Task: estimate the GW (G0W0 from r²SCAN) result for B on the C site (B_C) in TiC2O6 (P21/c, monoclinic) (25% B doping) (remark: doubtful).
Answer: theoretical widest gap near the Fermi level 2.644 eV

Task: estimate the r2SCAN result for Al3P2As (P21, monoclinic).
Answer: theoretical widest gap near the Fermi level 2.166 eV and theoretical gap between filled and empty levels 2.166 eV

Q: What does HSE06 give for N on the O site (N_O) (site 1 of 4) in HfVO4 (C2/m, monoclinic) (1-in-24 replacement) (remark: doubtful)?
A: The theoretical widest gap near the Fermi level is 3.017 eV.

Q: What does HSE06 give for Sn on the Si site (Sn_Si) in hexagonal MoSi2 (2.78% Sn doping)?
A: The theoretical widest gap near the Fermi level is 0.523 eV and the theoretical gap between filled and empty levels is 0.523 eV.

Q: What does HSE06 give for Pb3Sn2S2Te3 (Cm, monoclinic)?
A: The theoretical widest gap near the Fermi level is 0.362 eV and the theoretical gap between filled and empty levels is 0.362 eV.

Q: What does TASK give for Al5P2As3 (C2, monoclinic)?
A: The theoretical widest gap near the Fermi level is 2.413 eV and the theoretical gap between filled and empty levels is 2.413 eV.

Q: What does optB86b-vdW give for BaNiO3 (P63mc, hexagonal)?
A: The theoretical widest gap near the Fermi level is 1.131 eV and the theoretical gap between filled and empty levels is 1.131 eV.

Task: estimate the r²SCANh result for a neutral Zn monovacancy (V_Zn) (site 2 of 2) in MgZn3Si2O8 (C2, monoclinic) (28 atoms per supercell).
Answer: theoretical widest gap near the Fermi level 4.014 eV, net spin moment of the cell 2 μB and largest spin moment on one atom 0.386 μB

Q: What does HSE06+D3(BJ) give for Ca on the Ga site (Ca_Ga) (site 1 of 2) in gamma-GaSe (1-in-14 replacement)?
A: The theoretical widest gap near the Fermi level is 1.184 eV and the theoretical gap between filled and empty levels is 0.000 eV.
As measured, undoped GaSe (R3m) has a band gap of 2.1 eV (Photoluminescence).

Task: estimate the HSE06 result for beta-Cu3V2O8 (remark: not the ground state; doubtful).
Answer: theoretical widest gap near the Fermi level 2.668 eV
Experimentally, Cu3V2O8 (phase not stated) has a band gap of 2.0 eV (n-type, approximate).

Task: estimate the PBEsol result for a neutral Au-on-La antisite defect (Au_La) in BaLaAuTe3 (Cmcm, orthorhombic) (36 atoms per supercell).
Answer: theoretical widest gap near the Fermi level 0.711 eV and theoretical gap between filled and empty levels 0.000 eV

Task: estimate the mBEEF result for a sheet of LaTlI.
Answer: theoretical widest gap near the Fermi level 0.713 eV and theoretical gap between filled and empty levels 0.713 eV

Q: What does r2SCAN give for Zn on the Ga site (Zn_Ga) in CaGaAlS4 (C2/c, monoclinic) (1-in-6 replacement)?
A: The theoretical widest gap near the Fermi level is 2.035 eV and the theoretical gap between filled and empty levels is 0.000 eV.

Q: What does r²SCAN+D3(BJ)-ATM give for Se on the Br site (Se_Br) in Fr2LaAgBr6 (Fm-3m, cubic) (1-in-18 replacement)?
A: The theoretical widest gap near the Fermi level is 3.033 eV and the theoretical gap between filled and empty levels is 0.042 eV.

Q: What does HSE06 give for inverse perovskite Ba3SiO?
A: The theoretical widest gap near the Fermi level is 0.701 eV and the theoretical gap between filled and empty levels is 0.701 eV.
In the lab, Ba3SiO (Pnma) shows a band gap of 0.62 eV (orthorhombic inverse perovskite, ceramic, 300 K, diffuse reflectance).

Task: estimate the HSE06 result for Ta2RuNiSi2 (R3m, rhombohedral).
Answer: theoretical widest gap near the Fermi level 1.269 eV and theoretical gap between filled and empty levels 1.269 eV

Q: What does LDA give for Rb at the K position in Cl2KTl (P4/mmm) (1 in 8)?
A: The theoretical widest gap near the Fermi level is 1.990 eV and the theoretical gap between filled and empty levels is 1.990 eV.

Task: estimate the optB86b-vdW result for Zn6S2Se3Te (Cm, monoclinic).
Answer: theoretical widest gap near the Fermi level 1.037 eV and theoretical gap between filled and empty levels 1.037 eV

Q: What does HSE12 give for a neutral Al-on-Sb antisite defect (Al_Sb) (site 5 of 7) in In2Ga3Al2Sb7 (Imm2, orthorhombic) (28 atoms per supercell) (remark: doubtful: the moment doesn't fit the electron count, so bands are partly filled on this k-mesh)?
A: The theoretical widest gap near the Fermi level is 0.470 eV, the theoretical gap between filled and empty levels is 0.000 eV, the net spin moment of the cell is 0.750 μB and the largest spin moment on one atom is 0.142 μB.

Task: estimate the r²SCAN0 result for PtNi3O6 (R3, rhombohedral).
Answer: theoretical widest gap near the Fermi level 2.039 eV, theoretical gap between filled and empty levels 2.039 eV and largest spin moment on one atom 1.777 μB

Q: What does LDA give for neutral interstitial As (As_i) in Al4PAs3 (Pm, monoclinic) (32 atoms per supercell)?
A: The theoretical widest gap near the Fermi level is 0.861 eV and the theoretical gap between filled and empty levels is 0.000 eV.

Task: estimate the r²SCAN0 result for CsHf2Br9 (P2/c, monoclinic).
Answer: theoretical widest gap near the Fermi level 5.253 eV and theoretical gap between filled and empty levels 5.253 eV

Task: estimate the SCAN0 result for Pb on the Li site (Pb_Li) in LiHFeAsO5 (P-1, triclinic) (1-in-4 replacement) (remark: not the ground state).
Answer: theoretical widest gap near the Fermi level 1.732 eV, theoretical gap between filled and empty levels 1.168 eV, net spin moment of the cell 19 μB and largest spin moment on one atom 4.358 μB

Q: What does DD-r²SCANH give for BSF (Amm2)?
A: The theoretical widest gap near the Fermi level is 4.959 eV and the theoretical gap between filled and empty levels is 4.959 eV.

Task: estimate the HSE06 result for antifluorite Mg2Ge (Fm-3m, cubic).
Answer: theoretical widest gap near the Fermi level 0.524 eV and theoretical gap between filled and empty levels 0.524 eV
As measured, it has a band gap of 0.57 eV (optical indirect gap).

Q: What does r2SCAN give for double perovskite Sr2CaWO6 (P21/c, monoclinic)?
A: The theoretical widest gap near the Fermi level is 3.595 eV and the theoretical gap between filled and empty levels is 3.595 eV.
In the lab, it shows a band gap of 3.6 eV (powder, diffuse reflectance).

Q: What does PBEsol give for a neutral Ti monovacancy (V_Ti) in anatase TiO2 (I41/amd, tetragonal) (30 atoms per supercell)?
A: The theoretical widest gap near the Fermi level is 2.095 eV and the theoretical gap between filled and empty levels is 0.000 eV.
Experimentally, undoped TiO2 (anatase, I41/amd) has a band gap of 3.2 eV (bulk).

Task: estimate the HSE06 result for I substituting for Se (site 3 of 3) in Tl2SiSe3 (P-1) (16.7% I).
Answer: theoretical widest gap near the Fermi level 1.684 eV and theoretical gap between filled and empty levels 0.000 eV
Experiment gives undoped Tl2SiSe3 (phase not stated) a band gap of 2.1 eV.

Task: estimate the r2SCAN result for a neutral Cd monovacancy (V_Cd) (site 1 of 4) in CdZnSSe (Pm, monoclinic) (32 atoms per supercell).
Answer: theoretical widest gap near the Fermi level 1.619 eV and theoretical gap between filled and empty levels 0.000 eV
In experiments on Cd0.5Zn0.5S0.5Se0.5 (wurtzite, P63mc), the band gap is 2.45 eV (film, 300 K, optical transmission).

Task: estimate the HSE03 result for NaNCO (R3m, rhombohedral).
Answer: theoretical widest gap near the Fermi level 5.641 eV and theoretical gap between filled and empty levels 5.641 eV

Task: estimate the DSH result for a neutral Te-on-Se antisite defect (Te_Se) in Cd6S2Se3Te (P31m, trigonal) (36 atoms per supercell).
Answer: theoretical widest gap near the Fermi level 2.209 eV and theoretical gap between filled and empty levels 2.209 eV

Task: estimate the r²SCANh result for a neutral O monovacancy (v_O) (4-fold site) in SrAlVO5 (C2/c, monoclinic) (32 atoms per supercell) (remark: doubtful).
Answer: theoretical widest gap near the Fermi level 1.716 eV